First-principles data

compound & space group & system & theory & remark & volume [Å³/atom] & observed \\
\hline
Ti3Mo3Si4 & Amm2 & - & DFT (PBE) & - & 14.8 & - \\
Mg2CdCaSe4 & Cm & +2% biaxial strain in the (001) plane & SevenNet-l3i5 (machine-learned potential) & - & 30.2 & - \\
Co2Ni2Al3 & R-3m & -1.2% biaxial strain in the (0001) plane & PET-OMat-S (machine-learned potential) & - & 12.2 & - \\
HfTiO4 & P4/nbm & - & DFT (PBEsol) & - & 10.2 & - \\
VMo2Si6 & Fmmm & +3% biaxial strain in the (100) plane & DFT (PBE) & - & 14.0 & - \\
GeSi3 & R3m & - & GFN1-xTB (tight binding) & - & 22.5 & - \\
Rb2Sr8Si3S5 & Fmm2 & - & r2SCAN meta-GGA & - & 31.6 & - \\
Li2TiMoO6 & P4/mmm & - & AM05 & - & 11.2 & - \\
SiGe & Imm2 & +0.5% biaxial strain in the (010) plane & PET-OMAD-S (machine-learned potential) & - & 21.4 & - \\
Ta3VC4 & P21/m & -2% biaxial strain in the (001) plane & PET-OMAD-S (machine-learned potential) & - & 10.2 & - \\
Ga5AlP6 & C222 & -1.2% biaxial strain in the (001) plane & PET-OMAD-S (machine-learned potential) & - & 19.9 & - \\
InGa3Se4 & P3m1 & - & r2SCAN+D3(BJ) & - & 25.7 & - \\
Pd3Sn & P-6m2 & - & DFT-LDA & - & 16.1 & Pd3Sn (Pm-3m): volume 15.71 Å³/atom (diffraction) \\
Ga2PAs & Cm & +3% uniaxial strain along [100] & PBEsol+D3 & - & 21.7 & - \\
W2Ti2SSe7 & Pm & - & DFT-LDA & - & 19.6 & - \\
Ta2MoCN2 & Amm2 & - & rev-vdW-DF2 & - & 11.3 & - \\
MgSnO2 & P4mm & - & PBE+D3 & - & 17.3 & - \\
InGaSSe & P3m1 & - & PBE+D3(BJ) & - & 25.4 & - \\
Sn3C2Ge & P63mc & +1.5% biaxial strain in the (11-20) plane & PET-OMAD-S (machine-learned potential) & - & 19.7 & - \\
inverse perovskite Ba3PbO & Pm-3m & -0.8% biaxial strain in the (001) plane & PBE+D3(BJ) & - & 32.2 & unstrained Ba3PbO (Pm-3m): volume 32.54 Å³/atom (diffraction) \\
Hf3MoC4 & Pm-3m & - & DFT (PBE) & - & 12.0 & - \\
LiAg7 & Fm-3m & - & PBE+rVV10L & - & 17.1 & - \\
Pt6PbSb & P4/mmm & - & MACE-MPA-0 (machine-learned potential) & - & 17.4 & - \\
Ga4P3As & P3m1 & - & PET-MAD-S 1.6 (machine-learned potential) & - & 20.9 & - \\
Nb & Fm-3m & - & SCAN & - & 18.5 & Nb (Im-3m): volume 18.56 Å³/atom (diffraction) \\
alpha-Ti & P63/mmc & at 16 GPa & MACE-MPA-0 (machine-learned potential) & - & 15.7 & Ti (P63/mmc) at ambient pressure: volume 17.64 Å³/atom (diffraction) \\
Li8WO6 & R-3 & - & PET-OMat-S (machine-learned potential) & - & 8.9 & - \\
WSi3C4 & P3m1 & +2.25% biaxial strain in the (0001) plane & DFT (PBE) & - & 11.5 & - \\
Sr2HfMnO6 & P4/mmm & - & DFT (PBE) & not the ground state & 12.9 & - \\
TaW6 & C2/m & -1.2% biaxial strain in the (001) plane & r2SCAN meta-GGA & - & 15.9 & - \\
Ca2SnZrO6 & Fm-3m & - & DFT (PBEsol) & - & 13.4 & - \\
Ba3Ti2SnO9 & Cmmm & -1.2% uniaxial strain along [100] & r2SCAN meta-GGA & - & 13.1 & - \\